First-principles data

cubic HgLi3 (Fm-3m) | revPBE (remark: without LO-TO splitting) | highest optical phonon frequency at Γ: 384 cm^-1
pyrite-type cobalt ditelluride | DFT-PBEsol | mean atomic volume: 19.9 Å³ per atom [measured: CoTe2 (Pnnm): volume = 21.60 Å³/atom (diffraction)]
GeSi2O6 (C222) | PET-OMAD-S (machine-learned potential) | mean atomic volume: 14.7 Å³ per atom
orthorhombic PdPtSi2Ti2 (Pmn21), ε_[001] = +1.2%, uniaxial | PET-OMat-S (machine-learned potential) | energy relative to the unstrained structure: 1.574 meV atom⁻¹ | uniaxial stress σ (positive in tension): 2.788 GPa
monoclinic In2SeTe (Cm), -3.6% biaxial strain parallel to (001), zero out-of-plane strain | revPBE+D3(BJ) | computed bandgap energy: 0.75 eV
La2YAlO6 (Amm2) | B3LYP | computed direct band gap: 4.974 eV
AlB12C2 (R-3m) | optB86b-vdW | density of states N(E) averaged over approximately E_F ± 0.4 eV: 0.135 states/eV per atom
MgGeN2 (R3m), -2% biaxial strain in the (0001) plane | PET-OMAD-S (machine-learned potential) (remark: without LO-TO splitting) | highest optical phonon frequency at Γ: 841 cm^-1